Q: What does GGA-PBE give for Ni₃PdPt₂Si₃ (Amm2)?
A: The theoretical density is 10.53 g/cm³, the mean nearest-neighbor separation is 2.413 Å, the lattice parameter a is 3.274 Å, the unit-cell edge length b is 11.32 Å, the lattice constant c is 6.440 Å and the average bond length from Pd to its 4 closest atoms is 2.396 Å.

Task: estimate the HSE06@PBE result for InGaAlP₃(112̄0) surface (P3m1) (film thickness 6.0 Å).
Answer: electron affinity (EA) 4.62 eV

Task: estimate the GGA-PBEsol result for a film, in (100) orientation, of ordered NiGe₀.₅Si₀.₅ (around 9 Å in thickness).
Answer: density of states within about 0.2 eV of the Fermi energy 0.354 states/eV per atom

Q: What does PW91 give for C substituting for B in BAs (I-4m2) (under -0.8% of biaxial strain in the (001) plane, 6.25% C)?
A: The calculated largest spacing between adjacent energy levels near the Fermi level is 0.905 eV and the calculated HOMO-LUMO energy gap ΔE_HL is 0.000 eV.
Measurements on undoped BAs (zincblende, F-43m) find a band gap of 1.83 eV (single crystal, UV-Vis transmission).

Q: What does PBE+D3(BJ) give for a neutral vacant S site (Va_S) (site 5 of 6) in WMo₂S₆ (Cm) (27 atoms/cell)?
A: The average outward relaxation of the first-neighbor shell around the defect is -0.008 Å and the maximum atomic displacement in the host lattice is 0.071 Å.

Task: estimate the r²SCAN result for CaScPt4 (F-43m).
Answer: density of states within about 0.4 eV of the Fermi energy 0.632 states/eV per atom

Task: estimate the GGA-PBE result for RbCd₄As₃ (P4/mmm).
Answer: theoretical density 5.605 g/cm³, mean nearest-neighbor separation 2.903 Å, lattice parameter a 4.566 Å, lattice constant c 10.80 Å and average bond length from Cd to its 5 closest atoms 2.907 Å

Q: What does PBE+D3(BJ) give for W2Mo2S7Se (Pm)?
A: The lattice parameter a is 5.490 Å, the unit-cell edge length b is 3.171 Å, the lattice constant c is 12.28 Å, the theoretical density is 6.782 g/cm³, the mean nearest-neighbor separation is 2.412 Å and the cell angle beta (conventional cell) is 98.53 deg.

Q: What does GGA-PBE give for Hf₄AgIn (C2/m)?
A: The density of states within about 0.2 eV of the Fermi energy is 0.528 states/eV per atom.

Q: What does PET-OMat-S (machine-learned potential) give for Pt2NiPdSi4 (Pm)?
A: The polycrystalline shear modulus in the Voigt-Reuss-Hill approximation is 63.93 GPa, the Young's modulus E in the Hill approximation is 169.5 GPa, the highest Γ-point phonon frequency of the simulation cell is 413.3 cm-1 and the mixing energy relative to PtNiSi₂ and PtPdSi₂ in the Pm structure is 4.116 meV/atom.

Q: What does GGA-PBEsol give for Al₂NP (P3m1)?
A: The lattice parameter a is 3.455 Å, the lattice constant c is 5.780 Å, the theoretical density is 2.750 g/cm³, the mean nearest-neighbor separation is 2.025 Å and the shortest interatomic distance d_min is 1.899 Å.

Q: What does GGA-PBE give for hcp Rh(0001) surface (film thickness 10.8 Å)?
A: The density of states within about 0.2 eV of the Fermi energy is 1.675 states/eV per atom.